DFT results

Within DFT-LDA, a freestanding sheet of WMo₂ReS₈ is found to have a workfunction of 4.4 eV.
Experiment gives bulk TiO2 (brookite, Pbca) a band gap of 3.14 eV. A (010)-oriented surface of brookite titania (space group Pbca) (4.6 Å film) was studied in HSE06 hybrid DFT, where its calculated lowest direct bandgap equals 5.040 eV.
Within r2SCAN meta-GGA, a (101̄0)-oriented surface of TiVC₂ (space group R3̄m) (3.5 Å film) is found to have a workfunction of 3.8 eV.
Ga₄P₃N (space group P3m1) was studied in DFT (PBE), where its atomic volume equals 19 A^3/atom.
Measurements on InSe (R3m) find a formation enthalpy of -118 kJ/mol (rhombohedral, 298 K). Within r2SCAN meta-GGA, InSe (space group R3m) (remark: doubtful: it includes the strain energy of another functional's geometry) is found to have a ΔHf of -0.7 eV per atom.
When MoSSe (P3m1) is measured, the optical gap is 1.78 eV (film, 1 layer, 0 K, photoluminescence of the neutral exciton). Within PBE+D3(BJ), a freestanding sheet of 3R-MoSSe (space group R3m) (3 layers) is found to have a calculated Eg of 0.4 eV.
A neutral Mn-on-Se antisite in MnSeO4 (space group Cmcm) (36-atom cell) was studied in RPBE (remark: not the ground state), where its total spin magnetic moment of the cell equals 31 Bohr magnetons and its largest atomic spin magnetic moment equals 4.299 Bohr magnetons.
Within RPBE, a film with its surfaces parallel to the (0001) planes of zinc metal (about 7 Å thick, with Ag for the outermost Zn) (remark: doubtful) is found to have a workfunction of 4.4 eV.